Simulation summary

[HSE06 with spin-orbit coupling] LiNbO3-type LiTaO₃: spin splitting at the conduction edge in HSE06 = 13 meV, band gap with spin-orbit coupling in HSE06 = 5.26 eV, spin splitting at the valence edge in HSE06 = 9 meV, Rashba coefficient of the conduction edge in HSE06 = 0.30 eV Å, excess of the least direct gap over the band gap with spin-orbit coupling in HSE06 = 0.03 eV, valley splitting of the valence edge in HSE06 = 9 meV [observed: band gap = 4.7 eV]
[HSE06 with spin-orbit coupling] Bi2Te3 (space group R-3m): spin splitting at the conduction edge in HSE06 = 0.000 meV, band gap with spin-orbit coupling in HSE06 = 0.17 eV, spin splitting at the valence edge in HSE06 = 0.000 meV, Rashba coefficient of the conduction edge in HSE06 = 0.00 eV Å, Rashba coefficient of the valence edge in HSE06 = 0.00 eV Å, excess of the least direct gap over the band gap with spin-orbit coupling in HSE06 = 0.00 eV [observed: band gap = 0.13 eV (tetradymite-type, 300 K)]
[HSE06 with spin-orbit coupling] Bi2TeF4 (space group R3m): spin splitting at the conduction edge in HSE06 = 368 meV, band gap with spin-orbit coupling in HSE06 = 1.18 eV, spin splitting at the valence edge in HSE06 = 0.000 meV, Rashba coefficient of the valence edge in HSE06 = 0.00 eV Å, excess of the least direct gap over the band gap with spin-orbit coupling in HSE06 = 0.29 eV, valley splitting of the valence edge in HSE06 = 0.000 meV
[HSE06 with spin-orbit coupling] LiMoN₂H₃ (space group No. 187): spin splitting at the conduction edge in HSE06 = 17 meV, band gap with spin-orbit coupling in HSE06 = 2.28 eV, spin splitting at the valence edge in HSE06 = 177 meV, excess of the least direct gap over the band gap with spin-orbit coupling in HSE06 = 0.00 eV, valley splitting of the valence edge in HSE06 = 177 meV
[HSE06 with spin-orbit coupling] AuSiP (space group No. 160): spin splitting at the conduction edge in HSE06 = 91 meV
[HSE06 with spin-orbit coupling] Tl₄SnS₃ (space group No. 108): spin splitting at the conduction edge in HSE06 = 4 meV, band gap with spin-orbit coupling in HSE06 = 0.88 eV, spin splitting at the valence edge in HSE06 = 0.000 meV, Rashba coefficient of the valence edge in HSE06 = 0.03 eV Å, excess of the least direct gap over the band gap with spin-orbit coupling in HSE06 = 0.15 eV, valley splitting of the valence edge in HSE06 = 0.000 meV
[HSE06 with spin-orbit coupling] Li₈N₂Te (space group No. 109): spin splitting at the conduction edge in HSE06 = 0.000 meV, band gap with spin-orbit coupling in HSE06 = 3.34 eV, share of the valence edge's spins on one axis in HSE06 = 50 %, spin splitting at the valence edge in HSE06 = 2 meV, split-off energy of the valence edge in HSE06 = 0.248 eV, Rashba coefficient of the conduction edge in HSE06 = 0.02 eV Å
[HSE06 with spin-orbit coupling] TlPbBO₃ (space group No. 143): spin splitting at the conduction edge in HSE06 = 101 meV, band gap with spin-orbit coupling in HSE06 = 2.60 eV, share of the valence edge's spins on one axis in HSE06 = 50 %, spin splitting at the valence edge in HSE06 = 13 meV, Rashba coefficient of the valence edge in HSE06 = 0.21 eV Å, excess of the least direct gap over the band gap with spin-orbit coupling in HSE06 = 1.28 eV
[HSE06 with spin-orbit coupling] BaCdSbAs (space group Imm2): spin splitting at the conduction edge in HSE06 = 303 meV, band gap with spin-orbit coupling in HSE06 = 0.25 eV, spin splitting at the valence edge in HSE06 = 240 meV, excess of the least direct gap over the band gap with spin-orbit coupling in HSE06 = 0.01 eV, valley splitting of the valence edge in HSE06 = 0.000 meV
[HSE06 with spin-orbit coupling] PbHg₂SeS₂ (space group No. 160): spin splitting at the conduction edge in HSE06 = 0.000 meV, band gap with spin-orbit coupling in HSE06 = 1.03 eV, spin splitting at the valence edge in HSE06 = 91 meV, Rashba coefficient of the conduction edge in HSE06 = 0.04 eV Å, excess of the least direct gap over the band gap with spin-orbit coupling in HSE06 = 0.17 eV, valley splitting of the valence edge in HSE06 = 91 meV
[HSE06 with spin-orbit coupling] Bi₄GeTe₆S (space group No. 164): spin splitting at the conduction edge in HSE06 = 0.000 meV, band gap with spin-orbit coupling in HSE06 = 0.08 eV, spin splitting at the valence edge in HSE06 = 0.000 meV, Rashba coefficient of the conduction edge in HSE06 = 0.00 eV Å, Rashba coefficient of the valence edge in HSE06 = 0.00 eV Å, excess of the least direct gap over the band gap with spin-orbit coupling in HSE06 = 0.02 eV
[HSE06 with spin-orbit coupling] AgBiP₂Se₆ (space group No. 149): spin splitting at the conduction edge in HSE06 = 482 meV, band gap with spin-orbit coupling in HSE06 = 1.65 eV, spin splitting at the valence edge in HSE06 = 120 meV, excess of the least direct gap over the band gap with spin-orbit coupling in HSE06 = 0.05 eV, valley splitting of the valence edge in HSE06 = 120 meV [observed: AgBiP2Se6 (R-3): band gap = 1.44 eV (single crystal, optical transmission)]